First-principles data

Within GGA-PBEsol, calcite calcium carbonate [No. 167] ((0001) plane strained biaxially by +0.8%) is found to have an average electron effective mass of 1.74 mₑ.

Within r²SCAN, trigonal Sn3SeTe2 [No. 164] ((0001) plane strained biaxially by -2.25%) is found to have a V/N of 30 Å³ per atom.

Within GGA-PBE, Hg2STe [P3m1] (-1% uniaxial strain along [0001]) is found to have a V/N of 32 Å³ per atom.

Within GGA-PBE, orthorhombic RuCuGa4 [No. 47] is found to have an electronic density of states near the Fermi level (within about 0.2 eV) of 0.350 states/eV per atom.

Within GW (G0W0@PBEsol), tetragonal TiWO5 [No. 107] (under 16 GPa) is found to have a theoretical band-gap energy of 2.4 eV.

cubic strontium titanium trioxide [No. 221] (shear strain of +1.5% between the [110] and [001] directions) was studied in CHGNet 0.3.0 (machine-learned potential), where its E_strain equals 0.733 meV atom⁻¹ and its σ_shear equals 1.296 GPa.

GaAl6PAs6 [Cm] was studied in GFN1-xTB (tight binding), where its V/N equals 22 Å³ per atom.

Within LDA+U, monoclinic MnHgSe2 [No. 8] (+3% [001] uniaxial strain) is found to have a magnetic moment of 0.0 Bohr magnetons per atom.

Within GGA-PBE, AlYO3 [P3m1] is found to have a V/N of 13 Å³ per atom. Measurements on AlYO3 (P63/mmc) find a volume of 12.34 Å³/atom (diffraction).

Pt2Si [P-62m] (+2.4% uniaxial strain along [0001]) was studied in GGA-PBE, where its theoretical band-gap energy equals 0.0 eV.

tetragonal V2O2Se [No. 109] was studied in r²SCAN, where its electronic density of states near the Fermi level (within about 0.2 eV) equals 0.603 states/eV per atom, its spin polarization P close to the Fermi level equals 67.66 % and its largest local spin magnetic moment μ_spin equals 1.536 Bohr magnetons.

TaNbAsP [Pmm2] (-1.5% biaxial strain in the (001) plane) was studied in r²SCAN, where its distance from As to its farthest first-shell neighbor equals 2.609 angstrom and its strain perpendicular to the (001) plane equals 1.450 %.

A two-dimensional structure of thallium monobromide (under an in-plane biaxial strain of +3.2%) was studied in PW91, where its E_strain equals 7.820 meV atom⁻¹ and its mean in-plane 2D stress (positive = tensile) equals 0.702 N/m.

Within LDA, Y2Sc2Al3N7 [R-3m] is found to have a theoretical lowest direct bandgap of 1.207 eV.

tetragonal iron distannide [No. 123] was studied in GGA-PBE, where its electronic density of states near the Fermi level (within about 0.2 eV) equals 0.659 states/eV per atom, its average electron speed at the Fermi level equals 2.914 10⁵ m/s, its spin polarization P close to the Fermi level equals -44.26 % and its largest local spin magnetic moment μ_spin equals 1.787 Bohr magnetons. Experimentally, FeSn2 (C16 (CuAl2 type), I4/mcm) has an ordered moment of 1.64 μB (for Fe, 5 K).

Within GGA-PBEsol, a sheet of VS2 (+2.4% biaxial strain in its plane) (remark: doubtful) is found to have an electronic density of states near the Fermi level (within about 0.2 eV) of 0.726 states/eV per atom, a largest local spin magnetic moment μ_spin of 0.231 Bohr magnetons and an E_strain of 10.58 meV atom⁻¹.

tetragonal ordered Cd0.8Hg0.2S [No. 119] (shear strain of +1.5% between the [100] and [001] directions) was studied in GGA-PBE, where its hole effective mass m_h* harmonically averaged over directions equals 0.243 mₑ, its E_strain equals 0.469 meV atom⁻¹ and its σ_shear equals 0.379 GPa.

hexagonal barium vanadium trisulfide [No. 194] (keeping the BaHfS3 lattice) was studied in vdW-DF-cx, where its electronic density of states near the Fermi level (within about 0.2 eV) equals 0.474 states/eV per atom, its spin polarization P close to the Fermi level equals 85.76 % and its largest local spin magnetic moment μ_spin equals 1.118 Bohr magnetons.

Within r²SCAN, trigonal GaB5P3As3 [No. 156] is found to have a theoretical band-gap energy of 0.0 eV.

rhombohedral CoPt [No. 166] (under 4 GPa) was studied in GGA-PBEsol, where its magnetic moment equals 1.1 Bohr magnetons per atom. When CoPt (CuAu type, P4/mmm) at ambient pressure is measured, the saturation moment per atom is 1 μB (0 K, ordered state).

Within MACE-MPA-0 (machine-learned potential), orthorhombic disilicon dinitride oxide [No. 36] ((100) plane strained biaxially by +2%) is found to have a V/N of 13 Å³ per atom. Measurements on unstrained Si2N2O (Cmc21) find a volume of 11.82 Å³/atom (diffraction).

Within GGA-PBE, monoclinic AuAsP2S7 [No. 5] (remark: doubtful: it relaxed to a cell whose proportions differ from the given one's by over 8%) is found to have a V/N of 27 Å³ per atom.

Within GGA-PBE, monoclinic Ti3Mo5CN7 [No. 8] is found to have an a-axis lattice constant of 9.931 angstrom, a unit-cell parameter b of 5.745 angstrom, a cell length c of 5.618 angstrom, a mass per unit volume of 7.599 g cm⁻³, a mean distance to the closest neighbouring atom of 2.153 angstrom and a conventional-cell β of 90.09 deg.

Within rev-vdW-DF2, hexagonal MoReSe4 [No. 187] (under 6 GPa) is found to have a relative volume change of -9.242 %.